At the r2SCAN level, triclinic Ga₇HgP₄As₄ (P1) (pair arrangement: intermediate) (remark: doubtful: the cell, or its vacuum, may be too small for this result) shows a pair interaction energy E_int (negative values indicate attraction) of -0.162 eV.
At the PET-OMAD-S (machine-learned potential) level, a neutral Cu monovacancy (V_Cu) in tetragonal ScPd₄CuGa₂ (P4/mmm) (vs. pure elements, 32 atoms/cell) (remark: doubtful: it relaxed to a cell whose proportions differ from the given one's by over 8%) shows an E_form of 0.67 eV.
At the DD-RSH-CAM level, N substituting for O (site 3 of 6) in CsAuI4O12 (C2) (8.33% N) shows a calculated largest Eg near the Fermi energy of 4.929 eV, a calculated HOMO-LUMO energy gap ΔEHL of 4.929 eV, a M_tot per cell of 1 μB and a max. atomic spin moment ms of 0.694 μB. As measured, undoped CsAuI4O12 (C2) has a band gap of 2.6 eV.
According to HISS, a (110) slab of cubic Rb₃RhH₆ (Fm3̄m) (t_film = 6.1 Å) has a calculated Eg of 3.50 eV.
At the HSE06 level, a (101̄0) slab of rhombohedral Ba₂MgAu₆Al (R3̄m) (t_film = 7.9 Å) shows an electronic DOS in a window of about ±0.2 eV centered on the Fermi energy of 0.300 states/eV per atom.
At the r2SCAN+SOC level, a (100) slab of monoclinic MgMnBi₂S₄Br₂ (C2/m) (t_film = 12.5 Å) (remark: not the ground state) shows a magnetic moment per atom of 0.50 μB/atom.
According to SevenNet-0 (machine-learned potential), cubic SnSO (P2₁3) has an atomic volume of 16.2 A^3/atom.
According to HSE06, a neutral H vacancy (1-fold site) in K3PdH5 (P4/mbm) (36-atom cell) has a mean outward relaxation of the nearest neighbours around the defect of -0.001 Å and a maximum host-atom displacement of 0.116 Å.